Crystal  Symmetry  Case  observed  Method  Remark  Highest zone-center phonon frequency [cm-1]
barium zirconium tin oxide (Ba2ZrSnO6)  Fm-3m  +2.4% shear strain between [001] and [110]  -  r²SCAN  without LO-TO splitting  776
vanadium hafnium niobium oxide (VHf2NbO8)  Cmm2  -  -  PET-OMat-S (machine-learned potential)  without LO-TO splitting  775
Al2PSb  R3m  at 4 GPa  -  GGA-PBEsol  without LO-TO splitting  441
CaMn2Se4  Fd-3m  -  -  MACE-MPA-0 (machine-learned potential)  without LO-TO splitting  242
beta-trisilicon tetranitride  P6_3/m  +1.5% biaxial strain in the (0001) plane  unstrained Si3N4 (P63/m): highest zone-centre phonon = 1047 cm⁻¹ (Raman)  GGA-PBE  without LO-TO splitting  999
NaCl-type lanthanum monosulphide  -  -  -  GGA-PBEsol  without LO-TO splitting  268
PbFCl-type bismuth(III) oxybromide  -  +0.75% uniaxial strain along [100]  -  r2SCAN+D3(BJ)  without LO-TO splitting  471
TiHfCN  P4/mmm  +1.6% uniaxial strain along [001], other dimensions held  -  GGA-PBEsol  without LO-TO splitting  615
gallium aluminum arsenide (Ga3AlAs4)  P-4m2  +1% biaxial strain in the (001) plane  -  GGA-PBEsol  without LO-TO splitting  369
lutetium indium aluminum arsenide (LuInAl2As4)  P4/mmm  -  -  PET-OMAD-S (machine-learned potential)  without LO-TO splitting  208
magnesium zinc oxide (Mg2ZnO3)  I4/mmm  +1.6% uniaxial strain along [100], other dimensions held  -  SevenNet-0 (machine-learned potential)  without LO-TO splitting  548
rubidium lithium tantalum oxide (RbLiTa2O6)  Pmm2  -  -  GGA-PBEsol  without LO-TO splitting  843
lead hafnium titanium oxide (Pb2HfTiO6)  Amm2  -  -  GGA-PBE  without LO-TO splitting  772
Li2InAl intermetallic  Fm-3m  -  -  GGA-PBE  without LO-TO splitting  337
rock-salt thulium monoarsenide  Fm-3m  -  -  PET-OMat-S (machine-learned potential)  without LO-TO splitting  152
carbon  R-3m  -3% biaxial strain in the (0001) plane  unstrained C (diamond, Fd-3m): highest zone-centre phonon = 1332 cm⁻¹ (single crystal, T2g, Raman)  GFN1-xTB (tight binding)  without LO-TO splitting  1704
YPdC2  Amm2  -  -  PET-OMat-S (machine-learned potential)  without LO-TO splitting  1405
GaP  -  sheet  -  GFN1-xTB (tight binding)  without LO-TO splitting  385
Zn2STe  R3m  +2.25% uniaxial strain along [0001], other dimensions held  -  GGA-PBE  without LO-TO splitting  267
zinc-blende SnGe  -  -  -  GGA-PBE  without LO-TO splitting  219
RuPdZnPb  P4mm  +1.6% biaxial strain in the (001) plane, other dimensions held  -  PET-MAD-S 1.6 (machine-learned potential)  without LO-TO splitting  178
tungsten dinitride  P-6m2  +2% uniaxial strain along [1-100], other dimensions held  -  r²SCAN  without LO-TO splitting  1055
tetragonal molybdenum digermanide  -  +1% biaxial strain in the (001) plane  -  PET-OMat-S (machine-learned potential)  without LO-TO splitting  242
strontium titanium niobium oxide (Sr2TiNbO6)  P4/mmm  -  -  SevenNet-l3i5 (machine-learned potential)  without LO-TO splitting  596